First-principles data

[r2SCAN+D3(BJ)-ATM] bronze-phase TiO2, uniaxial strain ∥ [001]: +0.5%: calculated direct gap E_g,dir = 3.399 eV [expt.: unstrained TiO2 (anatase, I41/amd): smallest direct gap = 3.5 eV]
[SCAN+rVV10] ordered Ga0.5Al1.5Se0.5Te2.5 [Pm, #6] (remark: doubtful: it includes the strain energy of another functional's geometry): E_form = -0.44 eV/atom
[DFT (PBEsol)] Fe2Ni3 [I4/mmm]: atomic volume = 10.7 Å³ per atom
[MACE-MPA-0 (machine-learned potential)] CdSbP [C2, #5], uniaxial strain ∥ [100]: +0.5%: E_strained − E_unstrained = 0.064 meV atom⁻¹, σ (uniaxial, tension positive) = 0.149 GPa
[SCAN0] gahnite (ZnAl2O4), -1% biaxial strain parallel to (110): calculated band-gap energy = 7.18 eV
[vdW-DF-cx] SrCa2In3Bi6 [C2/m, #12]: density of states within about 0.4 eV of the Fermi energy = 0.447 states/eV per atom, mixing energy relative to SrInBi2 and CaInBi2 in the P4/mmm structure = 0.822 meV atom⁻¹
[r2SCAN meta-GGA] Pb3Ga2O6 [I4/mmm, #139]: lowest zone-centre optic mode frequency (negative when imaginary) = -89.35 1/cm
[r2SCAN meta-GGA] HgCd5S3Se3 [P3m1]: calculated band-gap energy = 0.70 eV
[r2SCAN meta-GGA] Nb4MoC2N3 [P-6m2]: bulk resistivity at room temperature = 28.6 μΩ·cm
[SevenNet-l3i5 (machine-learned potential)] Mg2SnGeSe6 [R3] (remark: without LO-TO splitting): maximum zone-center phonon frequency (no LO-TO splitting) = 215 1/cm
[r2SCAN meta-GGA] MgCuZn2 [I4/mmm, #139] (remark: without LO-TO splitting): maximum zone-center phonon frequency (no LO-TO splitting) = 302 1/cm
[DFT (PBEsol)] B1 BaO, -0.5% biaxial strain parallel to (001): calculated direct gap E_g,dir = 1.832 eV [expt.: unstrained BaO (NaCl type, Fm-3m): smallest direct gap = 3.98 eV (single crystal, 2 K, direct gap at X point)]
[r2SCAN meta-GGA] SrMn2P2 [Fmmm]: density of states within about 0.4 eV of the Fermi energy = 0.534 states/eV per atom, spin polarisation in the vicinity of the Fermi level = -21.41 %, highest spin magnetic moment among all atomic sites = 2.176 μB
[vdW-DF-cx] Li2ZnBr4 [P-42m, #111]: E_form = -1.45 eV/atom
[DFT (PBEsol)] ordered Ga0.75Al0.25As0.5Sb0.5 [P3m1, #156]: bulk modulus B = 59 GPa
[r2SCAN+rVV10] TiTe2 [P63/mmc]: atomic volume = 27.3 Å³ per atom [expt.: TiTe2 (P-3m1): volume = 26.76 Å³/atom (diffraction)]
[PET-OMAD-S (machine-learned potential)] Si3CSn2 [Imm2, #44]: atomic volume = 20.3 Å³ per atom
[BLYP] K2ScH5 [P4/mmm], on the lattice of K2AlH5: calculated band-gap energy = 1.96 eV
[DFT (PBEsol)] TiNbMoCo [F-43m, #216]: calculated band-gap energy = 0.00 eV
[DFT (PBEsol)] Hf2ZnN [R-3m, #166]: density of states within about 0.2 eV of the Fermi energy = 0.429 states/eV per atom, average electron speed at the Fermi level = 4.185 10⁵ m/s, Hill-averaged shear modulus G_H = 86.78 GPa, Young's modulus (Voigt–Reuss–Hill average) = 218.8 GPa, elastic stiffness constant C11 = 299.5 GPa, elastic stiffness constant C12 = 64.57 GPa
[MACE-MPA-0 (machine-learned potential)] Ca3SiO5 [P-43m, #215]: atomic volume = 14.0 Å³ per atom [expt.: Ca3SiO5 (Cm): volume = 13.36 Å³/atom (diffraction)]
[HSE06 hybrid DFT] Ba2SrTiSn2O9 [P-3m1]: effective mass of electrons = 0.41 m_e
[DFT (PBEsol)] wurtzite InN [P63mc, #186], uniaxial strain ∥ [1-100]: +1.5%: E_strained − E_unstrained = 1.508 meV atom⁻¹, σ (uniaxial, tension positive) = 2.285 GPa
[r2SCAN meta-GGA] Sc4La3BiO12 [P1, #1]: bulk modulus B = 136 GPa